First-principles data

compound; symmetry; case; method; result; expt.
CaIrO3-type MgGeO₃; -; Ir at the Mg position, 1 in every 6 substituted; r²SCAN; "a 2.811 Å; cell parameter along the b axis 9.527 Å; c lattice constant 7.064 Å; mean distance between the dopant and its 8 nearest neighbours 2.367 Å; volume change per atom 3.964 %"; -
Cu3Zn; P63/mmc; -; r²SCAN; "a 5.128 Å; c lattice constant 4.193 Å"; -
Sn₂MnTe₄; C2/m; -; PBEsol; "a 15.05 Å; cell parameter along the b axis 4.067 Å; c lattice constant 7.347 Å; crystal density 6.591 g/cc; mean nearest-neighbour distance 2.811 Å; β (conventional cell) 115.9 °"; -
SnSTe; R3m; Hf substituting for Sn (3-fold site), 1 in 8; r²SCAN; "a 7.893 Å; c lattice constant 19.23 Å; mean distance between the dopant and its 3 nearest neighbours 2.495 Å; volume change per atom 0.144 %"; -
Ba₃Fe₂BiO₉; P3̄m1; -; r²SCAN; "a 5.745 Å; c lattice constant 7.061 Å"; -
SrCo₂N₂; I4/mcm; -; r²SCAN; "a 6.000 Å; c lattice constant 8.311 Å; crystal density 5.183 g/cc; mean nearest-neighbour distance 1.993 Å; mean interatomic distance between strontium and its 16 nearest neighbouring atoms 3.095 Å"; -
SrMg2In6; Immm; -; r²SCAN; "a 4.551 Å; cell parameter along the b axis 8.087 Å; c lattice constant 13.49 Å"; -
Ca₂Ga₂O₅; Ima2; -; r²SCAN; "a 14.62 Å; cell parameter along the b axis 5.589 Å; c lattice constant 5.365 Å; crystal density 4.539 g/cc; mean nearest-neighbour distance 1.979 Å; mean interatomic distance between gallium and its 4 nearest neighbouring atoms 1.904 Å"; -
LaYCo₄; Pmmm; Ni at the Co position (site 2 of 2), 1 in every 16 substituted; PBEsol; "a 3.840 Å; cell parameter along the b axis 4.062 Å; c lattice constant 6.683 Å; mean distance between the dopant and its 3 nearest neighbours 2.307 Å; volume change per atom -0.066 %"; -
PdSn4; Ccce; -; r²SCAN; "a 6.466 Å; cell parameter along the b axis 11.61 Å; c lattice constant 6.447 Å; crystal density 7.980 g/cc; mean nearest-neighbour distance 2.805 Å; mean interatomic distance between palladium and its 8 nearest neighbouring atoms 2.808 Å"; a = 6.442, b = 11.445, c = 6.389 Å (on the paper's own axes)
Mg₄Rh₃Ni; R3̄m; -; r²SCAN; "a 4.343 Å; c lattice constant 21.28 Å"; -
Zr₅Si₃; Fmmm; Ga at the Si position (9-fold site), 1 in every 12 substituted; r²SCAN; "a 9.933 Å; cell parameter along the b axis 9.922 Å; c lattice constant 12.46 Å; mean distance between the dopant and its 9 nearest neighbours 2.772 Å; volume change per atom 0.451 %"; -
Rb₃OI; P6₃/mmc; -; r²SCAN; "a 7.784 Å; c lattice constant 6.991 Å"; -
Ti₃NiS₆; P3̄1c; Zr at the Ti position (site 2 of 2), 1 in every 12 substituted; r²SCAN; "a 5.915 Å; c lattice constant 11.31 Å; mean distance between the dopant and its 6 nearest neighbours 2.526 Å; volume change per atom 1.327 %"; -
ZrTi₅C₆; P4/mmm; N at the C position (site 3 of 4), 1 in every 24 substituted; r²SCAN; "a 3.116 Å; c lattice constant 13.18 Å; mean distance between the dopant and its 6 nearest neighbours 2.242 Å; volume change per atom -0.282 %"; -
Fe4GaAl5; P4/mmm; -; PBEsol; "a 2.915 Å; c lattice constant 14.40 Å; crystal density 5.808 g/cc; mean nearest-neighbour distance 2.468 Å; shortest nearest-neighbor distance 2.387 Å"; -